Simulation summary

According to r2SCAN, a neutral Ni-site vacancy in TiNi₂Pt (Cmcm) has a net magnetic moment of the vacancy supercell relative to the pristine supercell of 0.00 Bohr magnetons.
According to r²SCAN+rVV10, SrSeO₃ (210) (Pnma) (remark: the crystal distorts in a learned potential) has a semilocal EA of 1.77 eV and an ionisation potential from a semi-local functional of 6.37 eV.
According to r2SCAN, the (100) surface of GaTaO4 (I41md) has an ionization energy of 8.1 eV.
According to r2SCAN, the (10-10) surface of AcTiGe3 (P63/mmc) has a workfunction of 3.8 eV.
According to r2SCAN, ZrNiSn (210) (Pnma) has a workfunction of 4.0 eV.
At the PBEsol level, Sr₃NiCu₂ (Cmcm) shows a net magnetization of 0.0 Bohr magnetons per atom.
According to r2SCAN, BeGeO₃ (P6₃cm) has a DOS effective mass of electrons mde of 0.40 m_e, a density of states effective mass of holes mdh of 9.39 m_e, a minimum energy separation to the next conduction band for states near the CBM of 0.66 eV, an effective electron mass mn* in the direction of lowest mass of 0.40 m_e, a maximum directional electron effective mass of 0.44 m_e and an energy separation between the CBM and the opposite-spin conduction band edge of 0.00 eV.
At the HSE06 level, Re₂O₇ (P2₁2₁2₁) shows a theoretical minimum vertical gap between the valence and conduction bands of 4.27 eV.
At the r²SCAN+rVV10 level, BaY2AcSbTe3 (P4/mmm) shows a density ρ of 6.24 g/cm^3, a cohesive energy of 4.71 eV atom⁻¹ and a total DOS at the Fermi energy of 0.331 per eV per atom.
According to r²SCAN+rVV10, SrMgSn₂O₆ (P4₂/nmc) has a net magnetization of 0.0 Bohr magnetons per atom.
At the r2SCAN level, Tl₂CdO₂ (R3̄m) shows a high-frequency dielectric constant ε∞ (r2SCAN) of 6.78.
At the r²SCAN+rVV10 level, BiSb (R3̄c) shows a net magnetization of 0.0 Bohr magnetons per atom.
At the HSE06 level, Mn₂O₃ (C2/c) shows a largest atomic magnetic moment of 3.24 Bohr magnetons, a μ_0M_s of 0.00 T and an energy of the lowest non-ferromagnetic order relative to the ferromagnetic state of -49 meV per magnetic atom. Experiment gives Mn2O3 (Pbca) an ordered moment of 3.5 μB (for Mn, 2 K, neutron powder diffraction).
According to HSE06+D3, K₄Na₂(O₂)₃ (Pbca) has a theoretical minimum vertical gap between the valence and conduction bands of 4.51 eV and a density ρ of 2.57 g/cm^3.
According to r2SCAN, Ta₄Ni₂Rh₃Ir₇ (P4̄m2) has an atomic volume of 14 A^3/atom.
At the r²SCAN+rVV10 level, Li₅Ga₂SbSe₈ (102) (P4̄2m) (remark: may be polar) shows a specific surface energy of 0.6 J m⁻².
According to r²SCAN+rVV10, Tl₅Cu₄Sc₁₀Se₄S₁₆ (P2/m) has a net magnetization of 0.0 Bohr magnetons per atom.
At the r²SCAN+rVV10 level, Be(NO₃)₂ (I4̄2d) shows an atomic volume of 21 A^3/atom.
At the the study of doping limits (r²SCAN+rVV10, against HSE06's band edges) level, Na3AsSe3 (P213) shows an EF − EV at the p-type doping limit of 0.11 eV, an n-type doping limit (E_CBM − EF) of 0.81 eV and a minimum of the electron and hole doping limits of 0.11 eV.
At the r2SCAN level, TiPd₂ (Immm) shows a net magnetization of 0.0 Bohr magnetons per atom.
According to r2SCAN, Ni₃Sb (010) (Cmcm) (slab: large) has a r²SCAN adsorption energy of F of 0.01 eV.
At the r2SCAN level, NiRhTaTe2 (Pnma) shows an incompressibility of 37 GPa.
According to HSE06, Cs₂InGaF₆ (Fm3̄m) has a theoretical band gap Eg of 4.8 eV.
According to r²SCAN+rVV10, Ca₂La₃Si₃ (P6₃/mcm) has a largest atomic magnetic moment of 0.06 Bohr magnetons, a μ_0M_s of 0.00 T and a magnitude of the spin polarization at the Fermi level of 0.00 %.